Simulation summary

L12 AuCu3 (space group Pm-3m), (311) surface, 4.5 Å film | HSE | WF: 4.6 eV
tetragonal MoPtNi2 (100) (space group I-4m2), t_film = 7.3 Å | HSE | WF: 5.0 eV
orthorhombic AgCu6 (100) (space group Immm), t_film = 6.6 Å | r²SCAN | WF: 4.3 eV
monoclinic Ni3Sb2As2 (010) (space group P2_1/c), t_film = 9.5 Å | GGA-PBEsol | WF: 4.7 eV
ordered Hf0.5Ti0.5S2, Nb_{Hf} in a sheet, 1/6 substitution | mBEEF (remark: doubtful) | WF: 5.8 eV
IrSi (space group P21/c), (100) surface, 4.2 Å film | HSE | WF: 5.3 eV [measured: IrSi (Pnma): work function 5.08 eV (photoemission in UHV)]
Ag4Zn2Ga5 (space group C2/m), (001) surface, 12.6 Å film | HSE | WF: 4.3 eV
SrNiSi2, film, in (11-20) orientation,, film thickness ~10 Å, plane indexed on the ordered lattice, Ir replacing the outermost Ni atoms | HSE | WF: 3.4 eV
tetragonal Mg5Zr4 (110) (space group I4/mmm), t_film = 13.9 Å | DFT-LDA | WF: 3.9 eV
cubic TiAu2Al (110) (space group Fm-3m), t_film = 4.5 Å | r²SCAN | WF: 4.4 eV
LaScPd2Ga2, film, in (10-10) orientation,, about 12 Å thick, with indium in place of the outermost gallium | GGA-PBEsol | WF: 4.4 eV
tetragonal Mg3Si2 (100) (space group P4_32_12), t_film = 10.4 Å | DFT-LDA | WF: 3.8 eV
rhombohedral YNi4GaAl2 (11-20) (space group R-3m), t_film = 6.0 Å | GGA-PBEsol | WF: 4.5 eV
tetragonal V4MoIr5 (110) (space group P4/mmm), t_film = 7.7 Å | r2SCAN+SOC | WF: 4.9 eV
orthorhombic AgCu5 (110) (space group Amm2), t_film = 4.4 Å | AM05 | WF: 4.1 eV
monoclinic Sc5ZrSb6 (010) (space group C2/m), t_film = 6.1 Å | r²SCAN | WF: 4.0 eV
HfMnIrRh (space group F-43m), (110) surface, 8.9 Å film | DFT-LDA | WF: 4.4 eV
Ca8Y (space group I4/mmm), (001) surface, 5.4 Å film | DFT-LDA | WF: 2.5 eV
trigonal AgCu4Al3 (11-20) (space group P3m1), t_film = 6.8 Å | HISS | WF: 4.3 eV
orthorhombic VCr5 (100) (space group Cmmm), t_film = 12.0 Å | r2SCAN+rVV10 | WF: 4.9 eV
tetragonal Ti2CrCo (110) (space group P4/mmm), t_film = 6.3 Å | r²SCAN (remark: doubtful) | WF: 4.4 eV
monoclinic LaY5As6 (010) (space group C2/m), t_film = 6.2 Å | HISS | WF: 3.9 eV
trigonal Ti6Al2O (0001) (space group P-3m1), t_film = 9.3 Å | GAM | WF: 4.4 eV
InGaTe2 (space group I4/mcm), (101) surface, 10.4 Å film | GGA-PBEsol | WF: 4.3 eV